| compound | symmetry | system | functional | remark | result | measured |
|---|---|---|---|---|---|---|
| Au3F8 | #14 | - | r²SCAN+rVV10 | - | magnetisation μ_0M 0.076 T | - |
| Ag2InGaO4 | #164 | missing Ga atom (v_{Ga}) | hybrid DFT (HSE06) | - | (2-/1-) defect level above the top of the valence band 1.01 eV; (2-/1-) defect level below the bottom of the conduction band 0.74 eV; (3-/2-) defect level above the top of the valence band 1.22 eV; (3-/2-) defect level below the bottom of the conduction band 0.53 eV | - |
| LaAs2 | #14 | (102)-oriented surface, outermost layer LaAs2, subsurface LaAs2, from the bulk band edges | r²SCAN+rVV10 | - | ionisation energy 3.61 eV | - |
| orthorhombic perovskite BiInO3 | #33 | (100)-oriented surface, outermost layer O, subsurface O and Bi, from the bulk band edges | hybrid DFT (HSE06) | - | ionisation energy 6.87 eV | - |
| BaAg6F12 | #166 | (10-11)-oriented surface, outermost layer Ag (out of AgF2), subsurface 2 F (out of AgF2) and 2 F, from the bulk band edges | DFT (r2SCAN) | - | ionisation energy 7.05 eV | - |
| SrSbAs | #11 | (001)-oriented surface, outermost layer half a layer of Sr, subsurface Sb | r²SCAN+rVV10 | - | work function φ 1.96 eV | - |
| perovskite YRuO3 | - | - | DFT (r2SCAN) | - | calculated energy gap 0.31 eV | band gap = 0.07 eV (temperature dependence of resistivity) |
| CuSnF6 | #2 | (010)-oriented surface, outermost layer F, subsurface 2 F | DFT (r2SCAN) | - | mean in-plane tensile surface stress 0.2 N/m | - |
| Mg2Cd2Te3Se | #5 | (11-1)-oriented surface, outermost layer MgCdTeSe, subsurface CdTe, from the bulk band edges | r²SCAN+rVV10 | - | ionisation energy 5.94 eV | - |
| monoclinic LaTaO4 | #14 | Mg at the La position (Mg_{La}) | hybrid DFT (HSE06) | - | (1+/2+) defect level above the top of the valence band 0.84 eV; (1+/2+) defect level below the bottom of the conduction band 4.19 eV; (1-/1+) defect level above the top of the valence band 1.09 eV; (1-/1+) defect level below the bottom of the conduction band 3.93 eV | - |
| Sb2OSe2 | C2/m | - | r²SCAN+rVV10 | - | 1L electron affinity 3.48 eV; vertical distance between the top and bottom atoms of a layer 3.48 angstrom; center-to-center distance between adjacent layers in the bulk 5.53 angstrom; nearest atom-pair distance across the interlayer gap 3.55 angstrom | - |
| BaCaO2 | Pnma | (001) surface, ending in O over Ca, from the bulk band edges | hybrid DFT (HSE06) | - | electron affinity χ 1.59 eV | - |
| Bi2MgS4 | #12 | missing S atom (v_{S}), Wyckoff position 4i (0.17, 0, 0.68) | DD-RSH-CAM | further charges may be stable | (0/2+) defect level above the top of the valence band 1.45 eV; (0/2+) defect level below the bottom of the conduction band 1.00 eV | - |
| full-Heusler Fe2TiSn | - | neutral missing Sn atom (v_{Sn}), Sn-rich limit | DFT (r2SCAN) | ends as Fe on Sn's site beside a vacancy of Fe | ΔE_f 1.66 eV | - |
| Sb2Se3 | C2/m | (20-1) surface, ending in Se over Sb, from the bulk band edges | hybrid DFT (HSE06) | - | ionisation energy 4.94 eV | Sb2Se3 (orthorhombic, Pbnm setting, Pnma): ionisation energy = 5.13 eV ((100) face, XPS valence band edge and secondary electron cut-off) |
| BaV3O8 | #2 | (102)-oriented surface, outermost layer half a layer of O, subsurface O | r²SCAN+U | - | sphere-integrated magnetisation of the outermost vanadium atoms 0.01 μB | - |